DFT results

Q: What does B3PW91 give for rhombohedral manganese hexafluorotitanate (No. 148)?
A: The V/N is 15.9 Å³ per atom.

Q: What does MACE-MPA-0 (machine-learned potential) give for tetragonal intermetallic Ta₂W₃IrAl₂ (No. 99)?
A: The V/N is 15.8 Å³ per atom.

Q: What does DFT (LDA) give for half-Heusler TiPdGe (-0.75% (110) biaxial strain)?
A: The V/N is 16.4 Å³ per atom.
In the lab, unstrained TiPdGe (P-62m) shows a volume of 15.52 Å³/atom (293 K, diffraction).

Task: estimate the DFT-PBEsol result for Sc3HfSb2C2 (P3m1).
Answer: V/N 17.3 Å³ per atom

Task: estimate the DFT-r2SCAN result for tetragonal intermetallic VNb₂W₃ (No. 123).
Answer: V/N 16.0 Å³ per atom

Task: estimate the DFT-r2SCAN result for trigonal CrHfAs₂ (chromium hafnium arsenide) (No. 164).
Answer: V/N 18.5 Å³ per atom

Q: What does SevenNet-l3i5+D3(BJ) (machine-learned potential) give for trigonal Cd₂Al₂Se₅ (cadmium aluminum selenide) (No. 164)?
A: The V/N is 24.3 Å³ per atom.

Task: estimate the DFT-HSE06 result for trigonal RbFeO₆Cl (No. 149).
Answer: V/N 13.4 Å³ per atom

Q: What does TM give for ScRh2NiB (P4/mmm) (+1.5% biaxial strain in the (110) plane)?
A: The V/N is 13.2 Å³ per atom.

Task: estimate the PBEsol+D3(BJ) result for tetragonal CdZnSnSe₄ (cadmium zinc tin selenide) (No. 82).
Answer: V/N 25.2 Å³ per atom

Task: estimate the N12 result for Sn2Ge9Si (P3m1).
Answer: V/N 24.5 Å³ per atom

Q: What does DFT-PBEsol give for tetragonal intermetallic VCo₃Al₂ (No. 123) (uniaxial [001] strain of +2.4%)?
A: The V/N is 11.5 Å³ per atom.

Task: estimate the Stillinger-Weber (force field) result for trigonal Cd₃Hg₃S₂Se₄ (No. 156).
Answer: V/N 26.9 Å³ per atom

Q: What does WC give for Cs₂KCuF₆ double perovskite?
A: The V/N is 17.3 Å³ per atom.

Task: estimate the OFR2 result for monoclinic ordered Cs₀.₅Rb₀.₅AuTeSe₂ (No. 5).
Answer: V/N 31.8 Å³ per atom

Q: What does DFT-HSE06 give for orthorhombic intermetallic TaRh₂ (No. 65) (-0.8% (001) biaxial strain)?
A: The V/N is 14.6 Å³ per atom.

Task: estimate the DFT-HSE06 result for trigonal RbAlAsH (No. 156).
Answer: V/N 23.1 Å³ per atom

Q: What does rVV10+SOC give for Sn3PbTe4 (Pm-3m)?
A: The V/N is 34.2 Å³ per atom.

Task: estimate the TM result for monoclinic Be₂Si₂Bi₃Sb (No. 5).
Answer: V/N 25.9 Å³ per atom

Q: What does r2SCAN+SOC give for tetragonal intermetallic Y₂ScZn₃ (No. 123)?
A: The V/N is 21.2 Å³ per atom.

Task: estimate the DFT-r2SCAN result for rhombohedral LiBiS₂ (lithium bismuth sulfide) (No. 166) (+0.75% (0001) biaxial strain).
Answer: V/N 21.6 Å³ per atom

Q: What does revTPSS give for rock-salt hafnium carbide?
A: The V/N is 12.3 Å³ per atom.

Task: estimate the SevenNet-0 (machine-learned potential) result for AgGaSnO4 (I-4).
Answer: V/N 17.0 Å³ per atom

Task: estimate the DFT (LDA) result for rhombohedral CBiO₃ (No. 166).
Answer: V/N 12.7 Å³ per atom